{"compound": "K2TeCl6", "space_group": "Fm-3m, cubic", "system": "at 1 GPa", "method": "HSEsol", "calculated bandgap [eV]": 3.0}
{"compound": "monoclinic InSe", "space_group": "C2/m, monoclinic", "method": "PBE+D3(BJ)", "electron band mass [m_e]": 0.20, "observed": "InSe (phase not stated): electron mass 0.143 m_e"}
{"compound": "Fe2Co2PdNi3", "space_group": "Pmm2, orthorhombic", "system": "+1.5% shear strain between [100] and [010]", "method": "DFT-PBEsol", "density of states within about 0.2 eV of the Fermi energy [states/eV per atom]": 0.755, "spin polarization ratio near the Fermi energy [%]": -57.28, "max. atomic spin moment ms [Bohr magnetons]": 2.911, "ΔE vs. the undeformed cell [meV/atom]": 1.187, "shearing stress (τ) [GPa]": 2.232}
{"compound": "B20 CoGe", "space_group": "P2_13, cubic", "method": "SevenNet-0 (machine-learned potential)", "GH [GPa]": 43.84, "Hill-averaged Young's modulus [GPa]": 120.7, "elastic modulus C11 [GPa]": 203.0, "elastic modulus C12 [GPa]": 143.2, "elastic modulus C44 [GPa]": 56.61}
{"compound": "BaSrTi2O6", "space_group": "P4mm", "method": "WC", "calculated bandgap [eV]": 1.8, "observed": "Ba0.5Sr0.5TiO3 (alloy, Pm-3m): optical gap 3.96 eV (film)"}
{"compound": "CsAgF3 perovskite", "space_group": "I4/mcm", "system": "+1.5% biaxial strain in the (001) plane", "method": "DFT-PBE", "calculated bandgap [eV]": 0.0}
{"compound": "RbLiPb2Cl6", "space_group": "P4/mmm, tetragonal", "method": "DFT-PBE", "enthalpy of formation [eV per atom]": -1.4}
{"compound": "Ti4HCl", "space_group": "P2/m, monoclinic", "method": "revPBE", "mean atomic volume [Å^3/atom]": 15}
{"compound": "B2 AuZn", "space_group": "Pm-3m, cubic", "method": "DFT (r2SCAN)", "mean atomic volume [Å^3/atom]": 16, "observed": "volume 15.58 Å³/atom (diffraction)"}
{"compound": "SbFeO2F2", "space_group": "C2/c, monoclinic", "system": "at 6 GPa", "method": "HSE03", "calculated bandgap [eV]": 2.1}
{"compound": "HfNbTe4", "space_group": "P2/m, monoclinic", "method": "rev-vdW-DF2", "density of states within about 0.2 eV of the Fermi energy [states/eV per atom]": 0.592}
{"compound": "Pb2SbNbTe6", "space_group": "P-3m1", "system": "on the lattice of Ba2SbNbTe6", "method": "DFT-PBEsol", "density of states within about 0.2 eV of the Fermi energy [states/eV per atom]": 0.600}
{"compound": "TiPtTe4", "space_group": "P2/m", "method": "DFT (LDA)", "remark": "doubtful: it includes the strain energy of another functional's geometry", "enthalpy of formation [eV per atom]": -0.5}
{"compound": "GaN", "space_group": "P-6m2, hexagonal", "method": "DFT (LDA)", "remark": "doubtful: it includes the strain energy of another functional's geometry", "energy relative to wurtzite [meV/atom]": 949.3}
{"compound": "NaBiHf2O6", "space_group": "R3, rhombohedral", "method": "hybrid DFT (HSE06)", "calculated bandgap [eV]": 4.5}
{"compound": "Al6Te2Se3S", "space_group": "Cm", "method": "PBE+D3(BJ)", "directionally averaged hole effective mass (harmonic mean) [m_e]": 0.430}